DFT results

1. In4PAs3 [P3m1]: PET-OMat-S (machine-learned potential) incompressibility 50 GPa
2. PtNiFe6 [P4/mmm]: PET-OMat-S (machine-learned potential) (remark: doubtful: it relaxed to a cell whose proportions differ from the given one's by over 8%) incompressibility 135 GPa
3. AlIn2P3 [P3m1]: PET-OMat-S (machine-learned potential) incompressibility 65 GPa
4. ZnMgCl4 [C2/m]: MACE-MPA-0+D3(BJ) (machine-learned potential) incompressibility 30 GPa
5. Sn2ZrBa3O9 [Cmmm]: SevenNet-0 (machine-learned potential) incompressibility 143 GPa
6. Nb3HfO8 [C2/m]: PET-OMat-S (machine-learned potential) incompressibility 210 GPa
7. wurtzite GaN [P63mc], on the lattice of AlN: PET-OMat-S (machine-learned potential) incompressibility 260 GPa [experimental value: unstrained GaN (wurtzite, P63mc): bulk modulus 210 GPa (Brillouin scattering)]
8. Cu3Ti-type SnCu3: MACE-MPA-0 (machine-learned potential) incompressibility 108 GPa [experimental value: bulk modulus 113.8 GPa (ultrasonic pulse-echo)]
9. ZrHf3O8 [P-1], P-1 ordering, 46% unlike pairs: MACE-MPA-0 (machine-learned potential) incompressibility 203 GPa
10. YSc4N5 [C2/m]: GGA-PBEsol incompressibility 200 GPa
11. PbYPTe [P4/mmm]: GGA-PBE incompressibility 59 GPa
12. Ge8STe7 [Pmmm]: PET-OMAD-S (machine-learned potential) incompressibility 59 GPa
13. TiSiC2 [P3m1]: SevenNet-l3i5 (machine-learned potential) incompressibility 169 GPa
14. MoWO6 [P4/mmm]: MACE-MPA-0 (machine-learned potential) incompressibility 200 GPa
15. wurtzite cadmium(II) selenide: PBE+D4 incompressibility 49 GPa [experimental value: bulk modulus 53.7 GPa (wurtzite)]
16. TiFePt3Ni3 [P-4m2]: EAM (force field) incompressibility 193 GPa